Simulation summary

compound; space group; case; functional; remark; result; measured
InSbCl6; P312; -; vdW-DF-cx; -; formation energy -1.2 eV/atom; -
CuAu-ordered copper indium disulfide; -; -; HISS; -; volume 21 Å³/atom; CuInS2 (I-42d): volume = 21.04 Å³/atom (diffraction)
BeHgS2; P-4m2; -0.75% uniaxial strain along [001]; PET-MAD-S 1.6 (machine-learned potential); -; volume 19 Å³/atom; -
B3N2P; C222; -; r²SCAN; -; "lattice constant a 3.964 Å; lattice constant b 11.84 Å; lattice constant c 3.962 Å; density 3.265 g/cm³; mean distance to the nearest neighbour 1.677 Å; shortest distance from B to its first shell of neighbours 1.631 Å"; -
Na2Li2SrP2; R-3m; -; PBEsol; without LO-TO splitting; highest zone-center phonon frequency 384 cm-1; -
Hg4S3Te; Cm; -; Stillinger-Weber (force field); -; bulk modulus 60 GPa; -
chromous sulfide (CrS); P63/mmc; -; BEEF-vdW; not the ground state; "density of states within about 0.2 eV of the Fermi level 0.613 states/eV per atom; spin polarisation near the Fermi level 36.42 %; largest spin moment on one atom 3.489 μB"; CrS (C2/c): ordered moment = 3.4 μB (for Cr, 77 K)
LiYOS; P4/nmm; -; PET-MAD-S 1.6+D3(BJ) (machine-learned potential); -; volume 15 Å³/atom; -
Al4PAs2Sb; P-4m2; on the lattice of Ga4PAs2Sb; PET-OMat-S (machine-learned potential); without LO-TO splitting; highest zone-center phonon frequency 404 cm-1; -
LaYO4; P1; +3% biaxial strain in the (010) plane; r²SCAN; -; "longest distance from Y to its first shell of neighbours 2.507 Å; strain normal to the (010) plane -2.312 %"; -
NbPt2Se4Te2; C2/m; -; rVV10; -; volume 25 Å³/atom; -
Mg4IrCuSn2; P-6m2; -; PBEsol; -; density of states within about 0.2 eV of the Fermi level 0.284 states/eV per atom; -
W2MoS6; Cm; -; PET-OMat-S+D3(BJ) (machine-learned potential); -; lowest optical phonon at the zone centre (negative if imaginary) 109.6 cm⁻¹; -
CsBaIrH6; F-43m; -; HSE06; -; theoretical band gap 4.1 eV; -
RbKZnO2; I4mm; -; HISS; -; theoretical smallest direct gap 4.082 eV; -
NiAs-type NbS; P63/mmc; +1.5% biaxial strain in the (10-10) plane; PBEsol; -; lowest optical phonon at the zone centre (negative if imaginary) 139.5 cm⁻¹; -